| Formula | Space group | Method | Remark | Bulk modulus [GPa] | experiment |
|---|---|---|---|---|---|
| AgCuCdSiSe₄ | No. 82 | SevenNet-0 (machine-learned potential) | - | 53 | - |
| VFe3Se4 | P-43m | DFT-PBEsol | - | 31 | - |
| BaBi | No. 12 | DFT-PBEsol | - | 28 | - |
| Ti₄SnN₂O | No. 187 | DFT-PBEsol | - | 192 | - |
| NaAgCdSnS₄ | No. 82 | MACE-MPA-0 (machine-learned potential) | - | 40 | - |
| Cu6SnWSe7S | R3m | PET-MAD-S 1.6 (machine-learned potential) | - | 53 | - |
| Ni₂AuAl | No. 123 | hybrid DFT (HSE06) | - | 183 | - |
| YHfGe | No. 129 | PET-OMat-S (machine-learned potential) | - | 83 | - |
| RbAcS2 | P63/mmc | DFT-PBEsol | - | 36 | - |
| YScZr | No. 156 | SevenNet-l3i5 (machine-learned potential) | - | 64 | - |
| RbNa₂BN₂ | No. 139 | rev-vdW-DF2 | - | 45 | - |
| CrB-type tantalum monoboride | - | PET-OMAD-S (machine-learned potential) | - | 266 | bulk modulus 302 GPa (compression measurement) |
| SrMgSF₂ | No. 99 | DFT-PBEsol | - | 62 | - |
| ScZr₄TaSi₄ | No. 83 | PET-OMat-S (machine-learned potential) | - | 133 | - |
| MgZr₂Cu | No. 99 | PET-MAD-S 1.6 (machine-learned potential) | - | 66 | - |
| CdBe₅S₄Te₂ | No. 156 | SevenNet-0 (machine-learned potential) | - | 62 | - |
| diindium pentatelluride | No. 87 | DFT (r2SCAN) | - | 17 | - |
| ordered Cd₀.₇₅Hg₀.₂₅Se₀.₅Te₀.₅ | No. 156 | rev-vdW-DF2 | - | 40 | - |
| ordered ScAl₀.₅In₁.₅Se₃ | No. 8 | DFT (r2SCAN) | doubtful: the cells may differ in a second way, such as a distortion that only some of them made, so their differences needn't come from the stated change | 20 | - |
| Ba₂CuS₃ | No. 71 | DFT-PBEsol | - | 52 | - |
| NbRuIrMo | No. 47 | HSEsol | - | 316 | - |
| Cu₂La₂Sb₂N | No. 139 | DFT-PBEsol | - | 63 | - |
| InGa3SbAs3 | Pm | DFT-PBEsol | - | 60 | - |
| Bi2Pt | Fm-3m | PET-OMAD-S (machine-learned potential) | - | 86 | - |
| TiNi₆Si₄ | No. 187 | PET-OMat-S (machine-learned potential) | - | 182 | - |
| Ni₄In₅Sn₃ | No. 215 | PET-OMat-S (machine-learned potential) | - | 79 | - |
| In₂Pd₃Zn | No. 123 | SevenNet-0 (machine-learned potential) | - | 125 | - |
| ordered Hg₀.₂₅Mg₀.₂₅Zn₀.₅Se₀.₂₅Te₀.₇₅ | No. 6 | MACE-MPA-0 (machine-learned potential) | - | 40 | - |
| Hf2ZrTi3N6 | C2/m | DFT-PBEsol | doubtful: it relaxed to a cell whose proportions differ from the given one's by over 8% | 279 | - |
| TiNbCuAl₅ | No. 123 | PET-OMat-S (machine-learned potential) | - | 116 | - |
| Mg₂ZnNi | No. 123 | DFT-PBEsol | - | 77 | - |
| Sc₂AlN₃ | No. 47 | PET-OMAD-S (machine-learned potential) | - | 214 | - |